Computed values

r2SCAN gives NiB4 (space group R-3m) a mean atomic volume of 7.3 Å³/atom.
As measured, Li3NbO4 (C2/m) has a volume of 9.48 Å³/atom (300 K, diffraction). PBEsol gives trilithium niobate (space group Pmn21) a mean atomic volume of 11.1 Å³/atom.